Computed values

Task: estimate the PBEsol+SOC result for a (0001) film of Cu2Sn3 (about 13 Å thick, with Al for the outermost Sn).
Answer: work function 4.2 eV

Q: What does rev-vdW-DF2 give for the neutral point defect V$_\text{S}$ (next to 1 Ta) in a sheet of TaSnPtS$_{6}$ (27-atom cell) (remark: doubtful)?
A: The work function is 5.1 eV.

Task: estimate the r2SCAN+SOC result for Ru$_{2}$PtAl$_{3}$ (101) in P4/mmm (5.7 Å film).
Answer: work function 4.0 eV

Q: What does MS-PBEl give for Au$_{2}$AgInSb (11$\bar{2}$0) in P3m1 (4.3 Å film) (remark: doubtful)?
A: The work function is 4.3 eV.

Q: What does LDA give for Zr$_{2}$Ti$_{2}$BiSb (100) in I4mm (4.0 Å film)?
A: The work function is 3.5 eV.

Task: estimate the PBEsol result for a slab model of the (10$\bar{1}$0) surface of Co$_{2}$Ni$_{2}$Cu (about 8 Å thick (on the ordered crystal's own axes), with Pd for the outermost Ni).
Answer: work function 4.6 eV

Q: What does LDA give for tetragonal triuranium silicide (101) (7.3 Å film)?
A: The work function is 3.7 eV.

Task: estimate the r2SCAN result for Ti$_{5}$In (10$\bar{1}$0) in P$\bar{6}$2m (13.1 Å film).
Answer: work function 3.1 eV

Task: estimate the PBEsol result for Sc$_{3}$SeS$_{2}$ (100) in Immm (5.5 Å film).
Answer: work function 3.0 eV

Task: estimate the mBEEF result for Co$_{3}$Ni$_{2}$Si$_{5}$ (110) in P4/mmm (7.9 Å film).
Answer: work function 4.9 eV

Task: estimate the HSE06 result for Sc$_{2}$Ti$_{2}$Sn$_{2}$O (100) in I4/mmm (8.2 Å film).
Answer: work function 3.6 eV

Q: What does PBEsol give for a nanosheet of TaSnSSe$_{3}$ (remark: doubtful)?
A: The work function is 5.2 eV.

Task: estimate the PBEsol result for Heusler HfNi$_{2}$Al (110) in Fm$\bar{3}$m (10.6 Å film).
Answer: work function 4.2 eV

Q: What does r2SCAN give for a nanosheet of vanadium(IV) selenide in P6$_{3}$/mmc (1 layer)?
A: The work function is 5.3 eV.
Experiment gives VSe2 (P-3m1) a work function of 5 eV (film, 1 layer, 300 K, synchrotron photoemission).

Task: estimate the optB88-vdW result for a (100) film of PdAu4Ag3 (about 10 Å thick ({110} on the underlying tetragonal axes), with Cd for the outermost Ag).
Answer: work function 4.9 eV

Task: estimate the PBEsol result for the (010) surface of Ta2NiGe in P21/m (5.4 Å film).
Answer: work function 4.3 eV

Task: estimate the vdW-DF3-opt2 result for Y$_{3}$NiZn$_{2}$Al$_{3}$ (10$\bar{1}$0) in P$\bar{6}$2m (6.0 Å film).
Answer: work function 3.3 eV

Task: estimate the r2SCAN result for W$_{3}$RuIr$_{2}$ (101) in P4/mmm (5.4 Å film).
Answer: work function 4.6 eV

Q: What does r2SCAN give for the (110) surface of BaZn in Pm-3m (16.9 Å film)?
A: The work function is 2.4 eV.

Q: What does HSE06 give for Sc$_{2}$Pt$_{3}$Sn (10$\bar{1}$0) in P$\bar{3}$m1 (4.0 Å film)?
A: The work function is 3.8 eV.

Q: What does r2SCAN give for Nb$_{2}$RuSi$_{2}$ (100) in P4/mbm (12.1 Å film)?
A: The work function is 4.3 eV.

Task: estimate the HSE06 result for Ca$_{3}$Co$_{4}$Ga$_{2}$ (001) in C2/m (7.7 Å film).
Answer: work function 2.9 eV

Q: What does r2SCAN+SOC give for the (001) surface of Ta6RhPt5 in Immm (5.9 Å film)?
A: The work function is 4.6 eV.

Task: estimate the PBEsol result for YPt$_{2}$Ga (10$\bar{1}$0) in P6$_{3}$/mmc (11.3 Å film).
Answer: work function 3.8 eV